r²SCAN0 run on Sc2Co in I4/mcm finished: atomic volume = 20.5 Å³ per atom [observed: volume 19.04 Å³/atom (diffraction)]
revPBE run on zinc-blende AlAs in F-43m finished: G (polycrystalline average) = 39.7 GPa, isotropic Young's modulus = 98.8 GPa, isotropic Poisson's ratio = 0.245, C11 = 101 GPa, C12 = 46.2 GPa, C13 = 46.2 GPa [observed: shear modulus 44 GPa, Young's modulus 116 GPa, Poisson's ratio 0.27, C11 120.5 GPa (cubic, 298 K), C12 57.2 GPa (zinc blende, 300 K)]
AM05 run on Ruddlesden-Popper Sr2TiO4 finished: unit-cell edge length a = 3.880 Å, lattice constant c = 12.518 Å [observed: a = 3.88, c = 12.6 Å (K2NiF4 type, X-ray diffraction)]
PBE+D3 run on ZrSiO4 in I41/amd finished: unit-cell edge length a = 6.634 Å, lattice constant c = 6.006 Å [observed: a = 6.604, c = 5.979 Å (zircon, synthetic)]
PET-OMat (a learned potential that was trained on PBE), at its own relaxed structure and not DFT's run on pyrite FeS2 in Pa-3 finished: formation enthalpy = -0.51 eV atom⁻¹ [observed: formation enthalpy -178.2 kJ/mol (pyrite, 298.15 K)]
PBE+D3 run on alpha-ZrCr2 finished: formation enthalpy = -0.04 eV atom⁻¹
RPBE, Reuss's bound, as under hydrostatic pressure run on rutile SnO2 in P42/mnm finished: bulk elastic modulus = 152 GPa [observed: bulk modulus 200 GPa (cassiterite, isothermal)]
r²SCAN run on rhombohedral perovskite LaAlO3 finished: calculated band gap = 4.39 eV [observed: band gap 5.6 eV (perovskite)]